At the DFT (PBE) level, LuScO3 in P3m1 shows an average electron effective mass of 1.04 m0.
According to DFT (PBE), a sheet of MoTe2 (-0.75% uniaxial strain in its plane, at right angles to a shortest lattice vector) (remark: doubtful) has a DOS near E$_{F}$ (about ±0.2 eV) of 0.202 states/eV per atom.
At the DFT (PBEsol) level, YInN2 in Cm (+1.2% biaxial strain in the (010) plane) shows a reciprocal of the direction-averaged inverse hole effective mass of 0.548 m0, a ΔE vs. the undeformed cell of 3.959 meV per atom and a mean in-plane normal stress in the tension-positive convention of 4.032 GPa.
According to PBE+D3(BJ), AuBiNF in P3m1 has a calculated band gap E$_{g}$ of 0.00 eV.
According to DFT (PBEsol), AlB2-type HfB2 in P6/mmm (-1.6% uniaxial strain along [0001]) has a lowest ω$_{opt}$(Γ) (< 0 if imaginary) of 463.4 1/cm.
At the PET-OMat-S (machine-learned potential) level, TaZr$_{5}$C$_{4}$Si$_{2}$ in P$\bar{3}$m1 shows a G$_{VRH}$ of 106.8 GPa, an isotropic Young's modulus in the Voigt–Reuss–Hill (VRH) scheme of 265.3 GPa, a single-crystal elastic constant C11 of 308.9 GPa, a single-crystal elastic constant C12 of 93.49 GPa, a single-crystal elastic constant C13 of 113.2 GPa and a single-crystal elastic constant C33 of 284.2 GPa.
At the DFT (PBE) level, a two-dimensional crystal of NiPS$_{3}$ (remark: not the ground state) shows a work function of 5.27 eV.
At the r2SCAN meta-GGA level, BaMg$_{2}$P$_{2}$ in P$\bar{3}$m1 shows a calculated lowest direct band-gap energy E$_{dir}$ of 2.125 eV.
According to DFT-LDA, Ga$_{2}$BAs$_{3}$ in Imm2 (-1% biaxial strain in the (010) plane) has a calculated lowest direct band-gap energy E$_{dir}$ of 0.871 eV.
In the lab, TiN (Fm-3m) shows a bulk modulus of 292 GPa. At the SevenNet-0 (machine-learned potential) level, rock-salt TiN in Fm-3m shows a B$_{0}$ of 296 GPa.
At the Stillinger-Weber (force field) level, Cd$_{2}$STe in P3m1 shows a G$_{VRH}$ of 26.17 GPa, an isotropic Young's modulus in the Voigt–Reuss–Hill (VRH) scheme of 66.59 GPa, a single-crystal elastic constant C11 of 81.09 GPa, a single-crystal elastic constant C12 of 31.33 GPa, a single-crystal elastic constant C13 of 29.95 GPa and a single-crystal elastic constant C33 of 94.61 GPa.
According to PET-OMat-S (machine-learned potential), C$_{5}$SiN$_{8}$ in I$\bar{4}$ (remark: without LO-TO splitting) has a maximum zone-center phonon frequency (no LO-TO splitting) of 1214 1/cm.
At the MACE-MPA-0 (machine-learned potential) level, InGa$_{2}$As$_{2}$Sb in P3m1 shows a lowest ω$_{opt}$(Γ) (< 0 if imaginary) of 37.49 1/cm.
According to DFT (PBE), LiNiVO4 in Cmcm (+3.6% shear strain between [010] and [100]) has a magnetic moment of 0.29 μB/atom.
According to DFT-LDA, YPbPI2 in P-6m2 (at 4 GPa) (remark: doubtful: the gap is so narrow that the bands may be crossed or inverted) has a calculated lowest direct band-gap energy E$_{dir}$ of 0.343 eV.
Experiment gives In0.5Ga0.5N (alloy, wurtzite, P63mc) a band gap of 1.75 eV (film, 295 K, optical absorption). According to HSE06@PBE, InGaN$_{2}$ in P3m1 (+1.5% biaxial strain in the (0001) plane, other dimensions held) has a calculated lowest direct band-gap energy E$_{dir}$ of 1.374 eV.
At the rSCAN level, TaW$_{3}$S$_{8}$ in Pmm2 (at 4 GPa) shows a DOS near E$_{F}$ (about ±0.4 eV) of 0.199 states/eV per atom.
At the DFT (PBEsol) level, Cs2Pb2Br3I3 in Pmmm (at 2 GPa) shows an average volume per atom of 41.0 A^3/atom.
At the DFT (PBE) level, SrGeMoO$_{6}$ in P312 (-1.5% biaxial strain in the (11-20) plane) shows a ΔE vs. the undeformed cell of 2.703 meV per atom and a mean in-plane normal stress in the tension-positive convention of -1.981 GPa.
According to SevenNet-l3i5 (machine-learned potential), Ru2NiAl3 in Cmmm (+1.5% biaxial strain in the (001) plane, other dimensions held) has a ΔE vs. the undeformed cell of 8.280 meV per atom and a mean in-plane normal stress in the tension-positive convention of 6.434 GPa.
At the PBE+U level, FeSbO4 in I41md shows an average volume per atom of 11.5 A^3/atom.
At the GFN1-xTB (tight binding) level, Mo$_{3}$SnS$_{8}$ in Pmm2 (remark: doubtful: it relaxed to a cell whose proportions differ from the given one's by over 8%) shows an average volume per atom of 18.1 A^3/atom.
In experiments on InSb (cubic, F-43m), the density is 5.78 g/cm³. According to DFT (PBE), rock-salt InSb has a length of lattice vector a of 6.125 Å, a mass density of 6.837 g/cm3 and a nearest-neighbor distance averaged over all atoms of 3.063 Å.
At the DFT (PBE) level, a two-dimensional crystal of InI shows a reciprocal of the direction-averaged inverse hole effective mass of 0.246 m0.
At the r2SCAN meta-GGA level, RbScTi$_{2}$O$_{6}$ in I$\bar{4}$2m shows an average electron effective mass of 1.39 m0.
According to DFT (PBEsol), PdCo in R$\bar{3}$m (-1.5% biaxial strain in the (0001) plane) (remark: not the ground state) has an average volume per atom of 12.5 A^3/atom.
According to MACE-MPA-0 (machine-learned potential), Li$_{2}$ZnOSe in P4/mmm has a lowest ω$_{opt}$(Γ) (< 0 if imaginary) of -89.69 1/cm.
At the r2SCAN meta-GGA level, K$_{3}$NaSe$_{2}$O$_{6}$ in P$\bar{3}$ shows a mass density of 3.190 g/cm3, a nearest-neighbor distance averaged over all atoms of 2.035 Å, a length of lattice vector a of 5.958 Å, a lattice constant c of 6.675 Å and a ⟨d$_{NN}$⟩ (Se site, 3-fold coordination) of 1.704 Å.
At the DFT (PBE) level, Au$_{2}$Cu$_{2}$InAl in P$\bar{6}$m2 (on the lattice of Co2Cu2InAl) shows a D(E$_{F}$) of 0.172 states/eV per atom.
At the GFN1-xTB (tight binding) level, Mo$_{2}$SSe$_{3}$ in Imm2 (+1% biaxial strain in the (010) plane) (remark: doubtful: it relaxed to a cell whose proportions differ from the given one's by over 8%) shows a calculated band gap E$_{g}$ of 0.74 eV.
At the DFT (PBEsol) level, Co3NiSi8 in Pmmm (+3% biaxial strain in the (001) plane) shows a length of lattice vector a of 3.874 Å, a b lattice parameter of 5.483 Å, a lattice constant c of 7.336 Å, a mass density of 4.903 g/cm3, a nearest-neighbor distance averaged over all atoms of 2.307 Å and a minimum first-shell coordination distance d$_{min}$ of Ni of 2.347 Å.
According to PBE+D3(BJ), Sn2S3Se in P3m1 has a length of lattice vector a of 3.711 Å, a lattice constant c of 11.73 Å, a mass density of 4.897 g/cm3, a nearest-neighbor distance averaged over all atoms of 2.613 Å, a minimum first-shell coordination distance d$_{min}$ of Se of 2.691 Å and a longest Se–X distance (X = first-shell neighbor) of 2.691 Å.